Task: estimate the DFT (r2SCAN) result for W2TiSi2C5 (space group R3m) (+3% uniaxial strain along [0001], other dimensions held).
Answer: mean distance to the nearest neighbour 1.968 Å, shortest distance from Ti to its first shell of neighbours 1.998 Å and longest distance from Ti to its first shell of neighbours 2.201 Å

Q: What does r2SCAN+D3(BJ) give for Al2Ge4O11 (space group P-1) (on the lattice of Al2Si4O11)?
A: The lowest optical phonon at the zone centre (negative if imaginary) is 43.92 cm⁻¹.

Q: What does revM11 give for Cs₃RbAu₂As₂ (space group Pm, no. 6) (lattice fixed to that of Cs₃RbAu₂Sb₂)?
A: The calculated smallest direct gap is 4.726 eV.

Q: What does HISS give for InTaO₄ (space group I4₁/a, no. 88)?
A: The calculated band gap is 5.1 eV.

Q: What does HSE12s give for CaMgLi (space group I4mm, no. 107)?
A: The volume is 28 Å³ per atom.

Task: estimate the AM05 result for CuAgCl2 (space group P-4m2) (remark: without LO-TO splitting).
Answer: top optical phonon 230 cm⁻¹

Task: estimate the MACE-MPA-0 (machine-learned potential) result for HgBe₃S₂Se₂ (space group Pmm2, no. 25).
Answer: energy of formation -0.7 eV per atom

Task: estimate the HISS+SOC result for GaAl₃AsSb₃ (space group P3m1, no. 156).
Answer: calculated band gap 0.3 eV

Q: What does hybrid DFT (HSE06) give for Ca2PtIn (space group P4/mmm) (remark: doubtful: it relaxed to a cell whose proportions differ from the given one's by over 8%)?
A: The elastic Debye temperature is 205.7 K.

Task: estimate the DFT-LDA result for HgGaI₄ (space group P1̄, no. 2).
Answer: lowest optical phonon at the zone centre (negative if imaginary) 18.01 cm⁻¹

Q: What does DFT (PBEsol) give for ScZr₃N (space group Pm3̄m, no. 221) (remark: without LO-TO splitting)?
A: The top optical phonon is 497 cm⁻¹.

Task: estimate the PET-MAD-S 1.6 (machine-learned potential) result for SnSiGe₂ (space group P3m1, no. 156) (at p = 1.5 GPa).
Answer: volume 24 Å³ per atom

Task: estimate the DFT (PBEsol) result for Cs₃Li₃As₂ (space group R3̄m, no. 166).
Answer: shear modulus (Hill average) 5.49 GPa, Young's modulus (Hill average) 14.73 GPa, elastic constant C11 25.62 GPa, elastic constant C12 9.15 GPa and elastic constant C13 11.30 GPa

Q: What does MACE-MPA-0 (machine-learned potential) give for Nb₂Pd₃ (space group Immm, no. 71) (uniaxially strained by +3% along [010], zero transverse strain)?
A: The lowest optical phonon at the zone centre (negative if imaginary) is 55.00 cm⁻¹.

Q: What does TASK give for MnOsSi₄ (space group P4/mmm, no. 123)?
A: The density of states within about 0.2 eV of the Fermi level is 0.326 states/eV per atom.

Q: What does hybrid DFT (HSE06) give for ZrTaAlC (space group P3̄m1, no. 164)?
A: The calculated band gap is 0.0 eV.

Task: estimate the rev-vdW-DF2 result for rhombohedral graphite (C) (space group R-3m) (-1.2% biaxial strain in the (0001) plane).
Answer: energy relative to the unstrained cell 10.51 meV/atom and mean in-plane stress, positive in tension -15.89 GPa

Q: What does hybrid DFT (HSE06) give for Rb₂PdF₃Cl (space group Amm2, no. 38)?
A: The energy of formation is -2.1 eV per atom.

Task: estimate the SCAN result for MgO2 (space group Pa-3) (remark: doubtful: it includes the strain energy of another functional's geometry).
Answer: energy of formation -2.0 eV per atom
In experiments on MgO2 (Pa-3), the formation enthalpy is -148.9 kcal/mol (298 K).

Task: estimate the DFT (PBEsol) result for CaC₄O₄ (space group I4₁/amd, no. 141).
Answer: energy of formation -1.2 eV per atom

Q: What does DFT (r2SCAN) give for MgS (space group R3m)?
A: The volume is 23 Å³ per atom.
Experimentally, MgS (Fm-3m) has a volume of 17.61 Å³/atom (diffraction).

Q: What does WC give for Pt₃Cd (space group Pm3̄m, no. 221)?
A: The density of states within about 0.2 eV of the Fermi level is 0.924 states/eV per atom and the mean Fermi velocity is 4.298 10⁵ m/s.

Q: What does SevenNet-0 (machine-learned potential) give for PbGeSTe (space group Cm, no. 8) (remark: doubtful: it relaxed to a cell whose proportions differ from the given one's by over 8%)?
A: The bulk modulus is 28 GPa.

Task: estimate the PBEsol+DMFT result for Lu₃Ru₂In (space group P4/mmm, no. 123).
Answer: largest lasting moment of a d shell in the paramagnet 0.041 μB, largest instantaneous moment of a d shell 1.444 μB and mass enhancement of the quasiparticles 1.067

Q: What does MACE-MPA-0 (machine-learned potential) give for NaPtO₆I (space group P312, no. 149)?
A: The energy of formation is -0.9 eV per atom.

Task: estimate the hybrid DFT (HSE06) result for Cd3Zn2Se2Te3 (space group Imm2) (+2% biaxial strain in the (010) plane).
Answer: volume 31 Å³ per atom

Q: What does DFT (r2SCAN) give for BaMg₂S₃ (space group P3̄m1, no. 164)?
A: The energy of formation is -1.8 eV per atom.

Task: estimate the DFT-LDA result for NaGaO2 (space group R-3m) (+3% biaxial strain in the (0001) plane).
Answer: energy relative to the unstrained cell 19.81 meV/atom and mean in-plane stress, positive in tension 10.21 GPa

Task: estimate the DFT (PBEsol) result for Na₃SeO₄F (space group P4̄3m, no. 215).
Answer: lowest optical phonon at the zone centre (negative if imaginary) 111.6 cm⁻¹, mean electronic relative permittivity 2.421, long-wavelength refractive index (mean over directions) 1.556 and birefringence (extraordinary less ordinary index) 0.000

Q: What does PET-MAD-S 1.6 (machine-learned potential) give for Zr₂In₂N (space group R3̄m, no. 166)?
A: The bulk modulus is 92 GPa.

Q: What does DFT (PBEsol) give for Y₂TaNbO₈ (space group C2, no. 5) (remark: doubtful: two programs disagree under PBEsol)?
A: The calculated band gap is 3.6 eV.

Task: estimate the DFT (PBEsol) result for InScO₃ (space group R32, no. 155).
Answer: elastic Debye temperature 509.3 K